First-principles data

According to DFT-PBEsol, BaYbMg4Bi4 in C2/m has a conduction-band effective mass of 0.03 m0.
According to DFT-r2SCAN, tetragonal Sr₂ZrSnO₆ in P4/mcc has a conduction-band effective mass of 0.44 m0.
At the DFT-PBEsol level, rhombohedral lithium bismuthate in R-3c shows a conduction-band effective mass of 0.54 m0.
At the AM05 level, BaSrTi2O6 in P4mm (+3% biaxial strain in the (001) plane) shows a conduction-band effective mass of 0.58 m0.
At the PBE+rVV10L level, trigonal ZrHf₂S₆ in P-3m1 shows a conduction-band effective mass of 0.62 m0.
According to DFT-PBEsol, tetragonal yttrium niobate in P-4m2 (pressurized to 6 GPa) (remark: doubtful) has a conduction-band effective mass of 0.59 m0.
At the DFT-PBE level, cubic perovskite strontium titanate (pressurized to 7.5 GPa) shows a conduction-band effective mass of 0.55 m0. When SrTiO3 (Pm-3m) is measured, the electron mass is 1.5 mₑ (a cyclotron mass, at a low temperature, by quantum oscillations, on electron-doped single crystals).
At the rSCAN level, monoclinic Al₆PAs₅ in Pm ((001) biaxial strain, ε_∥ = -4.5%, ε_⊥ = 0) shows a conduction-band effective mass of 0.29 m0.